Formula & Space group & Case & Method & Volume [Å³ per atom] & measured \\
\hline
CsInTe2 & I-4m2 & - & SG4 & 39 & CsInTe2 (C2/c): volume = 42.56 Å³/atom (293 K, diffraction) \\
CaZnMg2O4 & Pmm2 & - & DFT (PBEsol) & 11 & - \\
MgHgSn2As4 & I-4 & - & DFT (PBEsol) & 28 & - \\
In3GaAsPSb2 & Cm & -0.5% biaxial strain in the (001) plane & DFT (PBEsol) & 29 & - \\
ScAl3 & R-3m & - & DFT (PBEsol) & 17 & - \\
Co2WSi2 & Fmmm & - & AM05 & 12 & - \\
Cd5SSe3Te & R3m & - & DFT (PBEsol) & 29 & - \\
W3Fe5 & P4/mmm & at 1.5 GPa & DFT-LDA & 12 & - \\
InGa4P5 & Imm2 & - & PET-OMat-S (machine-learned potential) & 22 & - \\
Mo2Ru4AgAl & R-3m & - & DFT (r2SCAN) & 14 & - \\
Ta2PtPd & Cmmm & +1% biaxial strain in the (001) plane & HSEsol & 16 & - \\
HfAuAl & P63/mmc & - & hybrid DFT (HSE06) & 18 & - \\
Hg5S2Se2Te & R3m & - & AM05 & 29 & - \\
Hf2GaN & R-3m & - & rev-vdW-DF2 & 15 & - \\
ScBiSbInO6 & R3 & - & DFT (r2SCAN) & 15 & - \\
AuGeSiP3 & Cm & - & DFT (r2SCAN) & 20 & - \\
MgO & I4/m & - & B3LYP & 14 & MgO (Fm-3m): volume = 9.34 Å³/atom (diffraction) \\
Fe2CoNiPd4P4 & I-42m & - & hybrid DFT (HSE06) & 12 & - \\
Y2C electride & - & biaxially strained by +1.6% in the (0001) plane & DFT-LDA & 22 & unstrained Y2C (R-3m): volume = 22.71 Å³/atom (diffraction) \\
TiGeO4 & I-4m2 & biaxially strained by -2.4% in the (001) plane & rigid-ion Morse (force field) & 11 & - \\
Ga3P2As & Pmm2 & - & DFT (PBEsol) & 21 & - \\
LiHg2TlSe2S2 & C2 & - & DFT (PBEsol) & 26 & - \\
CsK3SSe & R3m & - & DFT (r2SCAN) & 39 & - \\
2H-MoTe2 & P63/mmc & pressure: 2 GPa & r2SCAN+rVV10 & 25 & MoTe2 (P63/mmc) at ambient pressure: volume = 24.96 Å³/atom (diffraction) \\